PBEsol gives Fe9Ge [C2/m] a lowest optical phonon at the zone centre (negative if imaginary) of 140.4 cm⁻¹.

PBEsol predicts that AlYCO [R-3m] has a formation energy of -1.70 eV/atom.

r2SCAN predicts that SrSnWO6 [P312] (remark: without LO-TO splitting) has a highest zone-center phonon frequency of 782 cm-1.

PBEsol predicts that HfCaN2 [R-3m] has a bulk modulus of 183 GPa.

r2SCAN gives AgNi3Co2 [P4/mmm] a lattice constant a of 2.572 Å, a lattice constant c of 10.67 Å, a density of 9.455 g/cm³, a mean distance to the nearest neighbour of 2.451 Å, a shortest distance from Ni to its first shell of neighbours of 2.414 Å and a longest distance from Ni to its first shell of neighbours of 2.747 Å.

PBEsol predicts that PbLaKF6 [P3] has an elastic constant C13 of 34.07 GPa, an elastic constant C33 of 99.71 GPa, an elastic constant C44 of 24.64 GPa, a Poisson's ratio (Hill average) of 0.311, a longitudinal speed of sound in a polycrystal of 3.874 km/s and a transverse speed of sound in a polycrystal of 2.030 km/s.

r2SCAN predicts that Ga3PSb2 [P3m1] (+1.5% [0001]/[11-20] shear strain) (remark: without LO-TO splitting) has a highest zone-center phonon frequency of 345 cm-1.

PBEsol predicts that aluminum orthoarsenate (AlAsO4) [Cmmm] has a transverse speed of sound in a polycrystal of 5.351 km/s and an elastic Debye temperature of 847.1 K.

PET-OMAD-S (machine-learned potential) gives tetragonal LaVO4 [I41/amd] a bulk modulus of 60 GPa. In the lab, LaVO4 (I41/amd) shows a bulk modulus of 93 GPa (nanostructure, high-pressure XRD).

PET-OMAD-S (machine-learned potential) gives Rh10ScZr [C2/m] (uniaxially strained by -1.5% along [100]) a volume of 14.2 Å³/atom.

MACE-MPA-0 (machine-learned potential) predicts that silver thioaluminate (AgAlS2) [P3m1] (+2.25% [0001]/[11-20] shear strain) has an energy relative to the unstrained cell of 0.569 meV/atom and a shear stress of 0.413 GPa.

PET-OMAD-S (machine-learned potential) predicts that AlIn2As3 [P3m1] has a volume of 26.4 Å³/atom.

PBEsol predicts that CoV [Pm-3m] (remark: without LO-TO splitting) has a highest zone-center phonon frequency of 204 cm-1.

PBEsol predicts that B5N3PAs [Imm2] has a volume of 8.3 Å³/atom.

HSE06 predicts that Bi2CaO6 [P-31m] (biaxial ε∥ = -1%, (0001) plane) has a lowest optical phonon at the zone centre (negative if imaginary) of 78.97 cm⁻¹.

r2SCAN predicts that Cd4S3Se [R3m] (remark: doubtful) has a lattice thermal conductivity along the c axis at 300 K of 6.817 W/(m K).

PBEsol predicts that PtRb2Se2 [Immm] has a volume of 28.6 Å³/atom.

BEEF-vdW predicts that Nb4W [P-1] has a density of states within about 0.4 eV of the Fermi level of 1.221 states/eV per atom.

r2SCAN gives AlZn2AgO4 [I-42m] a mean electron effective mass of 0.27 m_e.

WC gives SnInAu2 [I-4m2] (cell parameters taken from Au2PdSn) a calculated band gap of 0.00 eV.

PBEsol predicts that SnHfTi2 [Cmcm] has an elastic Debye temperature of 334.4 K.

MACE-MPA-0+D3(BJ) (machine-learned potential) predicts that barium carbonate (BaCO3) [R3m] (biaxial ε∥ = -1%, (0001) plane) has an energy relative to the unstrained cell of 1.066 meV/atom and a mean in-plane stress, positive in tension of -1.107 GPa.

r2SCAN+D3(BJ) gives Hf2Mg2AsP3 [Pm] (under 6 GPa) a calculated band gap of 0.00 eV.

HSE06 gives Cd4TeSe3 [P-43m] (remark: doubtful: it includes the strain energy of another functional's geometry) an energy of mixing from CdTe and CdSe in the F-43m structure of 12.12 meV/atom.

PET-OMat-S (machine-learned potential) gives CuPt2W [Pmmm] (remark: without LO-TO splitting) a highest zone-center phonon frequency of 192 cm-1.

PBEsol gives HfZn2SiO6 [R3] a bulk modulus of 221 GPa.

PBEsol gives rhombohedral elemental antimony [R-3m] (+3.38% [1-100]/[0001] shear strain) a density of states within about 0.2 eV of the Fermi level of 0.080 states/eV per atom, an energy relative to the unstrained cell of 4.035 meV/atom and a shear stress of 1.282 GPa.

AM05 gives BaCaBiTaO6 [R3] a calculated band gap of 2.93 eV.

HSE06+D3(BJ) gives Al2SeS [R3m] a calculated smallest direct gap of 3.267 eV.

HSE06 gives GaHf2O [P63/mmc] a calculated band gap of 0.00 eV.

PBEsol predicts that AlCuRu2 [Fm-3m] has a calculated band gap of 0.00 eV.

LDA predicts that Ca2BaP2 [P-3m1] (uniaxially strained by +3% along [11-20]) has an energy relative to the unstrained cell of 4.296 meV/atom and a uniaxial stress, positive in tension of 1.637 GPa.